Calculated properties

P_Ge in MgLa2GeO6 (R-3) (1 in 4) was studied in HSE, where its calculated largest E_g near the Fermi energy equals 5.497 eV and its calculated energy separation between the highest filled and lowest empty states equals 0.000 eV.
Within DSH, neutral V_B in LiYB4H16 (P-42m) (44-atom cell) is found to have a calculated largest E_g near the Fermi energy of 5.026 eV, a calculated energy separation between the highest filled and lowest empty states of 3.222 eV, a M_tot per cell of 1 μB and a maximum atom-resolved spin moment of 0.389 μB.
Within GW (G0W0 from r2SCAN), Rb2CoS2 (Ibam) (remark: not the ground state) is found to have a calculated largest E_g near the Fermi energy of 2.587 eV and a calculated energy separation between the highest filled and lowest empty states of 2.587 eV.
Within GGA-PBEsol, In_Hg (site 2 of 2) in MgCdHgS3 (Cm) (1 in 4) (remark: doubtful: it relaxed to a cell whose proportions differ from the given one's by over 8%) is found to have a calculated largest E_g near the Fermi energy of 0.970 eV and a calculated energy separation between the highest filled and lowest empty states of 0.000 eV.
Al_Mn in HMnOCl (Cmc21) (1 in 8) was studied in HSE, where its calculated largest E_g near the Fermi energy equals 3.067 eV, its calculated energy separation between the highest filled and lowest empty states equals 0.669 eV, its M_tot per cell equals 4 μB and its maximum atom-resolved spin moment equals 4.446 μB.
Br_O in spinel Mg2GeO4 (1 in 32) was studied in DD-RSH-CAM (remark: doubtful), where its calculated largest E_g near the Fermi energy equals 3.008 eV. In experiments on Mg2GeO4 (spinel, Fd-3m), the optical gap is 5.1 eV (film, spectroscopic ellipsometry).
Within r²SCAN, Ni substituting for Ag (site 2 of 2) in Ba2Ag2Se3 (P-1) (1 in 8) is found to have a calculated largest E_g near the Fermi energy of 0.774 eV and a calculated energy separation between the highest filled and lowest empty states of 0.774 eV.
Tl_In in InBiTe2 (R3m) (1 in 7) was studied in HSE, where its calculated largest E_g near the Fermi energy equals 0.590 eV and its calculated energy separation between the highest filled and lowest empty states equals 0.590 eV.
Within TPSSh, 3R-AgGaO2 is found to have a calculated largest E_g near the Fermi energy of 1.498 eV and a calculated energy separation between the highest filled and lowest empty states of 1.498 eV. Experiment gives AgGaO2 (R-3m) a band gap of 2.38 eV (α, delafossite).
Sn3O4 (P21/c) was studied in DSH, where its calculated largest E_g near the Fermi energy equals 2.795 eV and its calculated energy separation between the highest filled and lowest empty states equals 2.795 eV. Measurements on Sn3O4 (P21/c) find a band gap of 2.61 eV (nanostructure, diffuse reflectance).
Neutral V_Al in Al2AsBi (I-42d) (32-atom cell) was studied in HSE, where its calculated largest E_g near the Fermi energy equals 0.827 eV and its calculated energy separation between the highest filled and lowest empty states equals 0.000 eV.
Neutral V_O (site 2 of 2) in YLuSc2O6 (R3) (40-atom cell) was studied in HSE, where its calculated largest E_g near the Fermi energy equals 3.622 eV and its calculated energy separation between the highest filled and lowest empty states equals 2.272 eV.
Rb2MnBr4 (I4/mmm) was studied in HSE06+SOC, where its calculated largest E_g near the Fermi energy equals 4.551 eV, its calculated energy separation between the highest filled and lowest empty states equals 4.551 eV, its maximum atom-resolved spin moment equals 4.514 μB and its maximum magnitude of the site-projected orbital moment equals 0.006 μB.
Neutral V_Na in Na2LiRhH6 (Fm-3m) (40-atom cell) was studied in DD-PBE0, where its calculated largest E_g near the Fermi energy equals 3.188 eV, its calculated energy separation between the highest filled and lowest empty states equals 0.000 eV, its M_tot per cell equals 1 μB and its maximum atom-resolved spin moment equals 0.065 μB.
P substituting for Se in BeSe (P4/nmm) (1 in 16) was studied in rVV10, where its calculated largest E_g near the Fermi energy equals 2.387 eV and its calculated energy separation between the highest filled and lowest empty states equals 0.000 eV. In the lab, undoped BeSe (adamantine, F-43m) shows a band gap of 4.3 eV (300 K).
In4Ga2P3As3 (Pm) was studied in HSE12s, where its calculated largest E_g near the Fermi energy equals 0.939 eV and its calculated energy separation between the highest filled and lowest empty states equals 0.939 eV.
Within HSE, Nb_Sn in Sr2SnO4 (Cmce) (1 in 4) is found to have a calculated largest E_g near the Fermi energy of 3.510 eV, a calculated energy separation between the highest filled and lowest empty states of 1.400 eV, a M_tot per cell of 1 μB and a maximum atom-resolved spin moment of 0.750 μB. As measured, undoped Sr2SnO4 (Cmce) has an optical gap of 4.6 eV (roughly, at an unstated temperature, by optical absorption).
Within r²SCAN, Cu_Hg (site 1 of 3) in Cd5Hg3Te8 (Cm) (1 in 6) is found to have a calculated largest E_g near the Fermi energy of 0.405 eV and a calculated energy separation between the highest filled and lowest empty states of 0.000 eV.
Within HISS+SOC, Bi substituting for Ta in Ta2O5 (Cmmm) (8.33% Bi) is found to have a calculated largest E_g near the Fermi energy of 4.372 eV and a calculated energy separation between the highest filled and lowest empty states of 4.372 eV. In experiments on undoped Ta2O5 (phase not stated), the band gap is 4.0 eV.
Neutral V_Pt (7-fold site) in Nb4Pt5Ge5 (C2) (28-atom cell) was studied in HSE, where its calculated largest E_g near the Fermi energy equals 0.945 eV and its calculated energy separation between the highest filled and lowest empty states equals 0.945 eV.
Within M08-SO, Fe_Cd in CdCN2 (R-3m) (1 in 13) (remark: doubtful) is found to have a calculated largest E_g near the Fermi energy of 5.900 eV.
Neutral V_B in PbGaBO4 (Pnma) (28-atom cell) was studied in HSE, where its calculated largest E_g near the Fermi energy equals 1.472 eV, its calculated energy separation between the highest filled and lowest empty states equals 1.399 eV, its M_tot per cell equals 3 μB and its maximum atom-resolved spin moment equals 0.783 μB.
Within GW (G0W0 from r2SCAN), neutral O_i in CaAlSiN3 (P21) (36-atom cell) is found to have a calculated largest E_g near the Fermi energy of 5.588 eV and a calculated energy separation between the highest filled and lowest empty states of 5.588 eV. In experiments on undoped CaAlSiN3 (Cmc21), the optical gap is 5.3 eV (powder, absorption edge, approximate, diffuse reflection).
Within HISS, SrZrO3 (Pnma) is found to have a calculated largest E_g near the Fermi energy of 6.197 eV and a calculated energy separation between the highest filled and lowest empty states of 6.197 eV.